{"compound": "CaSiN2", "space_group": "Pca2_1", "method": "an estimate of Ce³⁺'s light (r2SCAN+U ΔSCF and a learned potential's force constants, scaled to measurement)", "predicted energy of the 5d–4f luminescence of Ce³⁺ [eV]": 1.92}
{"compound": "CaSrLi3PN4", "space_group": "P2_1", "method": "an estimate of Ce³⁺'s light (PBEsol ΔSCF and a learned potential's force constants, scaled to measurement)", "predicted energy of the 5d–4f luminescence of Ce³⁺ [eV]": 1.34}
{"compound": "olivine-type Ca2SiS4", "method": "an estimate of Ce³⁺'s light (PBEsol ΔSCF and a learned potential's force constants, scaled to measurement)", "predicted energy of the 5d–4f luminescence of Ce³⁺ [eV]": 2.42}
{"compound": "BaCsH3", "space_group": "Pnma", "method": "an estimate of Ce³⁺'s light (r2SCAN+U ΔSCF and a learned potential's force constants, scaled to measurement)", "predicted energy of the 5d–4f luminescence of Ce³⁺ [eV]": 2.12}
{"compound": "GdKO2", "space_group": "R-3m", "method": "an estimate of Ce³⁺'s light (r2SCAN+U ΔSCF and a learned potential's force constants, scaled to measurement)", "predicted energy of the 5d–4f luminescence of Ce³⁺ [eV]": 1.99}
{"compound": "ordered LiSr0.75Ca0.25Ga0.75Al0.25N2", "space_group": "Pm", "method": "an estimate of Ce³⁺'s light (r2SCAN+U ΔSCF and a learned potential's force constants, scaled to measurement)", "predicted energy of the 5d–4f luminescence of Ce³⁺ [eV]": 1.98}
{"compound": "Mg2LaPN4", "space_group": "I-42m", "method": "an estimate of Ce³⁺'s light (r2SCAN+U ΔSCF and a learned potential's force constants, scaled to measurement)", "predicted energy of the 5d–4f luminescence of Ce³⁺ [eV]": 2.28}
{"compound": "YCsH4", "space_group": "P4/mbm", "method": "an estimate of Ce³⁺'s light (r2SCAN+U ΔSCF and a learned potential's force constants, scaled to measurement)", "remark": "in a strongly distorted host", "predicted energy of the 5d–4f luminescence of Ce³⁺ [eV]": 1.99}
{"compound": "YLaO3", "space_group": "Ibca", "method": "an estimate of Ce³⁺'s light (r2SCAN+U ΔSCF and a learned potential's force constants, scaled to measurement)", "predicted energy of the 5d–4f luminescence of Ce³⁺ [eV]": 1.82}
{"compound": "AlMgBaLiGeN4", "space_group": "I-4", "system": "site: Ba1", "method": "an estimate of Ce³⁺'s light (r2SCAN+U ΔSCF and a learned potential's force constants, scaled to measurement)", "predicted energy of the 5d–4f luminescence of Ce³⁺ [eV]": 1.94}
{"compound": "LaBaSiO3N", "space_group": "P2_12_12_1", "method": "an estimate of Ce³⁺'s light (r2SCAN+U ΔSCF and a learned potential's force constants, scaled to measurement)", "predicted energy of the 5d–4f luminescence of Ce³⁺ [eV]": 2.64}
{"compound": "Mg2Ba3K2H12", "space_group": "R-3m", "method": "an estimate of Ce³⁺'s light (PBEsol ΔSCF and a learned potential's force constants, scaled to measurement)", "predicted energy of the 5d–4f luminescence of Ce³⁺ [eV]": 2.22}